Cs₂AuBiI₆ (No. 123) was studied in GGA-PBE, where its atomic volume equals 47 Å^3/atom.

Al₃PAs₂ (No. 156) was studied in SevenNet-l3i5 (machine-learned potential), where its atomic volume equals 22 Å^3/atom.

Within LDA, Ti₃Al (No. 194) is found to have an atomic volume of 16 Å^3/atom. When Ti3Al (P63/mmc) is measured, the volume is 16.72 Å³/atom (300 K, diffraction).

Within GGA-PBEsol, Ba₂ZrGeO₆ (No. 38) is found to have an atomic volume of 14 Å^3/atom.

Within PET-OMAD-S (machine-learned potential), ordered Si₀.₅Ge₀.₅ (No. 164) is found to have an atomic volume of 21 Å^3/atom.

NiCu₇ (No. 12) ((001) in-plane biaxial strain of +1.2%) was studied in GFN1-xTB (tight binding), where its atomic volume equals 14 Å^3/atom.

Hf₄Al₂CN (No. 164) ((0001) in-plane biaxial strain of +1%) was studied in LDA, where its atomic volume equals 16 Å^3/atom.

Au₂ZnSiS₄ (No. 121) (at 4 GPa) was studied in r²SCAN, where its atomic volume equals 20 Å^3/atom.

double perovskite Ca₂TiSiO₆ was studied in GGA-PBEsol, where its atomic volume equals 10 Å^3/atom. Experimentally, it has a volume of 10.17 Å³/atom (diffraction).

Si was studied in r²SCAN+SOC, where its atomic volume equals 20 Å^3/atom. In the lab, Si (Fd-3m) shows a volume of 20.02 Å³/atom (298 K, diffraction).

Within EAM (force field), ZrTaCu₂ (No. 99) ((001) in-plane biaxial strain of +2%) is found to have an atomic volume of 16 Å^3/atom.

β-TiPt was studied in GGA-PBE, where its atomic volume equals 16 Å^3/atom. In the lab, it shows a volume of 16.26 Å³/atom (diffraction).

Within GGA-PBE, La2PbZrO6 (R-3) is found to have an atomic volume of 17 Å^3/atom.

Within GGA-PBEsol, Li2CuBi (Fm-3m) (at 8 GPa) is found to have an atomic volume of 15 Å^3/atom.

Within rVV10, VPbAs₂Cl₂ (No. 10) (at 0.5 GPa) is found to have an atomic volume of 23 Å^3/atom.

ZnSn₂GeO₄ (No. 8) was studied in SevenNet-l3i5 (machine-learned potential), where its atomic volume equals 19 Å^3/atom.